crystal & space group & case & method & remark & result & lab value \\
\hline
AgIn2 & Fm-3m & neutral In-on-Ag antisite, 24-atom cell, In-rich & r²SCAN+SOC & doubtful & ΔE$_{f}$ 0.11 eV & - \\
Hf2Ru6B & Fm-3m & Ga substituting for B, 1 in 4 & PBEsol & - & substitutional energy 3.22 eV & - \\
NiTa$_{2}$O$_{6}$ (nickel tantalate) & No. 136 & (100) facet, slab thickness = 9.5 Å & HSE06 & doubtful & calculated band-gap energy 4.17 eV & - \\
MgY$_{4}$Te$_{5}$(100) slab & No. 87 & slab thickness = 9.6 Å & HISS & - & N(E) within ~0.2 eV of E$_{F}$ 0.403 states/eV per atom & - \\
CaSnO$_{3}$ (calcium tin oxide) & No. 148 & Ag-on-Sn substitution (Ag$_{Sn}$), 1 of 6 replaced & HSE06 & - & calculated largest gap near E$_{F}$ 1.902 eV; calculated highest occupied to lowest unoccupied eigenvalue gap 1.751 eV; total spin moment per cell 1 μB; largest single-site spin moment (m$_{max}$) 0.263 μB & undoped CaSnO3 (R-3): band gap = 4.4 eV (powder, optical absorption) \\
Y2Pt9Sb & P4/mmm & Sn substituting for Sb, 1 in 4 & r²SCAN & - & N(E) within ~0.4 eV of E$_{F}$ 0.481 states/eV per atom & - \\
Sr$_{2}$Si$_{3}$ & No. 63 & - & PBEsol & - & N(E) within ~0.4 eV of E$_{F}$ 0.475 states/eV per atom & - \\
CrWCN & No. 156 & O-on-N substitution (O$_{N}$), 1 of 9 replaced & rMS-RPBEl & doubtful: the cells may be in different spin or electronic states, so their differences needn't come from the stated change & N(E) within ~0.4 eV of E$_{F}$ 0.354 states/eV per atom; total spin moment per cell 7.001 μB & - \\
Pt2CuGa & I4/mmm & (100) surface, 9.9 Å film & r²SCAN+SOC & - & WF 4.94 eV & - \\
LaAuS$_{2}$ & No. 7 & - & optB88-vdW & - & calculated largest gap near E$_{F}$ 1.738 eV; calculated highest occupied to lowest unoccupied eigenvalue gap 1.738 eV & - \\
Cd$_{2}$Zn$_{6}$S$_{5}$Se$_{3}$ & No. 156 & neutral S-on-Se antisite (S$_{Se}$) (next to 4 Cd), periodic cell with 48 atoms & HSE06 & - & calculated largest gap near E$_{F}$ 2.120 eV; calculated highest occupied to lowest unoccupied eigenvalue gap 2.120 eV & - \\
La6InPb2 & P-62m & - & PET-OMAD-S (machine-learned potential) & - & formation energy -0.43 eV/atom & - \\